Calculated properties

Formula	Symmetry	Case	Theory	Remark	Result	lab value
MoGaO4	Cmmm	-	GGA-PBEsol	-	density of states N(E) averaged over approximately EF ± 0.2 eV 0.245 states/eV per atom; arithmetic mean of the Voigt and Reuss shear moduli 111.4 GPa; aggregate Young's modulus Y (VRH) 287.4 GPa; VRH Poisson's ratio 0.290; longitudinal wave velocity of the polycrystalline aggregate 7.862 km/s; shear sound speed (polycrystalline) 4.279 km/s	-
Ca2IrPdZn	Imm2, No. 44	-	GGA-PBEsol	-	ΔEf -0.51 eV atom⁻¹	-
LaNi2In	P6_3/mmc, No. 194	-	SevenNet-l3i5 (machine-learned potential)	-	arithmetic mean of the Voigt and Reuss shear moduli 24.73 GPa; aggregate Young's modulus Y (VRH) 66.67 GPa; structural energy difference relative to the Pmma form 61.50 meV/atom; VRH Poisson's ratio 0.348; longitudinal wave velocity of the polycrystalline aggregate 3.708 km/s; shear sound speed (polycrystalline) 1.792 km/s	-
MoNi7	P-6m2, No. 187	+1% equibiaxial strain in (0001)	r²SCAN	-	mean atomic volume 11.1 Å^3/atom	-
1T-SnSe2	P-3m1	-	GGA-PBEsol	-	threshold energy for strong absorption (10 per micrometer) 1.397 eV; 589 nm reflectivity 39.55 %; n at 589 nm 3.969; extinction coefficient κ (λ = 589 nm) 1.254; n at 193 nm 1.242; extinction coefficient κ (λ = 193 nm) 2.442	refractive index 3.26 (in the basal plane)
LaIrCoO6	P312, No. 149	at p = 8 GPa	GAM	-	mean atomic volume 12.5 Å^3/atom	-
UAsTe	P4/nmm, No. 129	-	HSE	doubtful: the cells may be in different spin or electronic states, so their differences needn't come from the stated change	total magnetic moment per atom 0.91 μ_B/atom	UAsTe (I4/mmm): saturation moment per atom 0.43 μB (magnetization)
NiAu2	C2/m	-	GGA-PBEsol	-	bulk modulus 185 GPa	-
Hf2SnS5Se	P3m1, No. 156	+3% equibiaxial strain in (0001)	HSE06+D3	doubtful: two programs disagree under rev-vdW-DF2	E(ε) − E(0) 19.72 meV/atom	-
BeCdHgSe3	P3m1, No. 156	-0.5% equibiaxial strain in (0001)	GGA-PBEsol	-	E(ε) − E(0) 0.383 meV/atom; mean in-plane stress (negative in compression) -0.418 GPa	-
Ba2WTiO6	Fm-3m, No. 225	-	r²SCAN	-	ΔEf -3.03 eV atom⁻¹	-
pyrochlore Lu2V2O7	Fd-3m	spins ferromagnetic	r2SCAN+rVV10	doubtful: it includes the strain energy of another functional's geometry	ΔEf -3.31 eV atom⁻¹	-
SmMnGa	P4/nmm	-	MACE-MPA-0 (machine-learned potential)	-	mean atomic volume 21.3 Å^3/atom	-
Sr2ZrAu3Sb4	P-4m2, No. 115	-	LDA	-	density of states N(E) averaged over approximately EF ± 0.2 eV 0.441 states/eV per atom	-
TiPdSi	P6_3mc, No. 186	-	GGA-PBEsol	-	lowest zone-center optical phonon frequency (negative if imaginary) 119.9 cm-1	-
CS14	R-3m, No. 166	at p = 6 GPa	PET-OMat-S+D3(BJ) (machine-learned potential)	without LO-TO splitting	ω_max(Γ) 1520 cm-1	-